Simulation summary

V6FeCo (Pm-3, #200)
functional: r²SCAN
atomic volume: 12.4 Å³/atom

Cs3Ac2NpSe6 (C2/m, #12)
functional: r²SCAN+rVV10
atomic volume: 36.8 Å³/atom

KLi6ZrO6 (R-3m)
functional: r²SCAN
atomic volume: 10.4 Å³/atom

V4CrIr5 (P4/mmm, #123)
functional: r²SCAN
atomic volume: 13.7 Å³/atom

BaBi4Ti4O15 (I4/mmm)
functional: r²SCAN
atomic volume: 12.6 Å³/atom

RbSrNpCl6 (P-31c, #163)
functional: r²SCAN+U
atomic volume: 36.5 Å³/atom

Ba4LaSn3O12 (Im-3m, #229)
functional: r²SCAN
atomic volume: 15.6 Å³/atom

ScPdAl4 (Cmcm, #63)
functional: r²SCAN
atomic volume: 17.2 Å³/atom

SrAu6Ge2 (P4/mmm, #123)
functional: r²SCAN
atomic volume: 19.8 Å³/atom

Na2CaCeF8 (I-4m2, #119)
functional: r²SCAN
atomic volume: 13.4 Å³/atom

V5MnFe6 (Cmmm, #65)
functional: r²SCAN
atomic volume: 12.5 Å³/atom

Au2BiSb (Pmmn)
functional: r²SCAN+rVV10
atomic volume: 24.2 Å³/atom

La2CeAlBr3 (P4/mmm)
functional: r²SCAN+rVV10
atomic volume: 32.9 Å³/atom

CaCo2In5 (Immm)
functional: r²SCAN
atomic volume: 21.8 Å³/atom

Rb3AlCl6 (P21/c, #14)
functional: r²SCAN+rVV10
atomic volume: 29.6 Å³/atom

VNi5Pt2 (Pbam, #55)
functional: r²SCAN
atomic volume: 12.0 Å³/atom

NaNpN2 (C2/m, #12)
functional: r²SCAN
atomic volume: 15.1 Å³/atom

Ca5Zn2Ga (I4/mcm, #140)
functional: r²SCAN
atomic volume: 29.1 Å³/atom

SrY3V4O16 (P-4m2)
functional: r²SCAN
atomic volume: 13.8 Å³/atom

Fe3Co2Ir3 (Pmmm, #47)
functional: r²SCAN
atomic volume: 13.1 Å³/atom

Sc2Pd3In (P-3m1)
functional: r²SCAN
atomic volume: 17.6 Å³/atom

UIBr6 (C2/m, #12)
functional: r²SCAN+rVV10
atomic volume: 39.3 Å³/atom

ScCu (Pnma, #62)
functional: r²SCAN
atomic volume: 17.6 Å³/atom
experiment: ScCu (Pm-3m): volume = 17.26 Å³/atom (diffraction)

WRh3 (Pmmn, #59)
functional: r²SCAN
atomic volume: 14.1 Å³/atom
experiment: WRh3 (P63/mmc): volume = 14.00 Å³/atom (diffraction)

SrHgGeS4 (Ama2, #40)
functional: r²SCAN+rVV10
atomic volume: 24.4 Å³/atom

Ni2PtZn (I4/mmm, #139)
functional: r²SCAN
atomic volume: 12.4 Å³/atom

CdCrPuO6 (P-31c, #163)
functional: r²SCAN+U
atomic volume: 12.7 Å³/atom

Sc2Zr4Al3N3 (C2/c, #15)
functional: r²SCAN
atomic volume: 16.4 Å³/atom

RhPt2Cu (P4/mmm, #123)
functional: r²SCAN
atomic volume: 14.0 Å³/atom

ordered Ba0.4Sr0.6 (R-3m, #166)
functional: r²SCAN
atomic volume: 60.9 Å³/atom

Mg5Ti (Pmma)
functional: r²SCAN
atomic volume: 21.3 Å³/atom

PbCu2SiS4 (P3221, #154)
functional: r²SCAN
atomic volume: 20.0 Å³/atom